HSE06 predicts that Al₇PAs₂Sb₄ (No. 160) has a mean atomic volume of 26.1 Å³ per atom.

SevenNet-0 (machine-learned potential) predicts that SrMg2AgSi (I4mm) has a mean atomic volume of 24.2 Å³ per atom.

PBEsol predicts that PbGe3Te4 (Pm) has a mean atomic volume of 28.3 Å³ per atom.

rev-vdW-DF2 predicts that Ta2MnS2Se4 (P3m1) (spins ferromagnetic) has a mean atomic volume of 20.9 Å³ per atom.

PBEsol gives La₃MgO (No. 47) a mean atomic volume of 26.3 Å³ per atom.

HSE12 predicts that Fe₃PdPt₂ (No. 156) has a mean atomic volume of 14.2 Å³ per atom.

r2SCAN predicts that HfRh5 (Cmmm) has a mean atomic volume of 14.6 Å³ per atom.

r2SCAN predicts that BiNiPd₆ (No. 123) (+1% uniaxial strain along [001]) (remark: doubtful) has a mean atomic volume of 15.7 Å³ per atom.

MACE-MPA-0 (machine-learned potential) gives Hf2Ni3Si4 (P-3m1) a mean atomic volume of 15.3 Å³ per atom.

PBEsol predicts that NiCo₇Al₂ (No. 156) (at 20 GPa) has a mean atomic volume of 10.0 Å³ per atom.

r2SCAN gives NiFeBaP₂ (No. 22) a mean atomic volume of 18.6 Å³ per atom.

PBEsol predicts that IrTaGe (No. 111) has a mean atomic volume of 18.0 Å³ per atom.

r2SCAN gives ordered In₀.₅Al₀.₅WO₄ (No. 164) a mean atomic volume of 16.3 Å³ per atom.

r2SCAN predicts that Al₈Ni₂Nb (No. 71) has a mean atomic volume of 14.8 Å³ per atom.

r2SCAN predicts that MnNaCs₂ClF₅ (No. 107) has a mean atomic volume of 19.4 Å³ per atom.

vdW-DF3-opt1 predicts that InB₂P₂Sb (No. 156) has a mean atomic volume of 18.2 Å³ per atom.

HSE06 predicts that Ta3VCo2 (Fmm2) (+1.5% uniaxial strain along [001]) has a mean atomic volume of 14.6 Å³ per atom.

PET-OMAD-S (machine-learned potential) predicts that ordered Ga₀.₂₅Sc₀.₂₅Al₀.₅N (No. 119) has a mean atomic volume of 9.4 Å³ per atom.

PBEsol gives In₂Ni₃Te₂ (No. 12) a mean atomic volume of 18.9 Å³ per atom.

GAM predicts that DyBa₂SbO₆ (No. 225) has a mean atomic volume of 15.7 Å³ per atom. Experiment gives DyBa2SbO6 (Fm-3m) a volume of 14.98 Å³/atom (diffraction).

vdW-DF gives scandium chloride (No. 59) a mean atomic volume of 26.2 Å³ per atom. In experiments on ScCl3 (R-3), the volume is 26.11 Å³/atom (293 K, diffraction).

PBEsol gives IrGa₆TeSe (No. 189) a mean atomic volume of 19.6 Å³ per atom.

HSE06 predicts that Sn₂PbSe₃ (No. 71) has a mean atomic volume of 27.9 Å³ per atom.

BEEF-vdW gives RhNiCuIn2 (P3m1) (at 3 GPa) a mean atomic volume of 17.1 Å³ per atom.

MACE-MPA-0 (machine-learned potential) predicts that RuTaN (No. 129) (remark: doubtful: it relaxed to a cell whose proportions differ from the given one's by over 8%) has a mean atomic volume of 12.3 Å³ per atom.

PET-MAD-S 1.6 (machine-learned potential) predicts that RhLiK₂F₆ (No. 225) has a mean atomic volume of 12.9 Å³ per atom.

PBEsol gives CrMo₂NbN₄ (No. 156) (P3m1 order with 14% unlike pairs) a mean atomic volume of 9.5 Å³ per atom.

MACE-MPA-0 (machine-learned potential) predicts that V3Sb2 (R-3m) has a mean atomic volume of 17.9 Å³ per atom.

rVV10 gives C₇H₃F₂N (No. 11) a mean atomic volume of 11.3 Å³ per atom. Experimentally, it has a volume of 11.80 Å³/atom (172 K, diffraction).

HSE06 predicts that B1 hafnium nitride has a mean atomic volume of 11.6 Å³ per atom. When it is measured, the volume is 11.53 Å³/atom (diffraction).

PBEsol predicts that Sn₂CuAu₂Ni₃ (No. 6) (-1.2% uniaxial strain along [100]) has a mean atomic volume of 14.6 Å³ per atom.

r2SCAN gives RuIrNi2Al4 (Pmm2) (+1.5% biaxial strain in the (001) plane) a mean atomic volume of 12.8 Å³ per atom.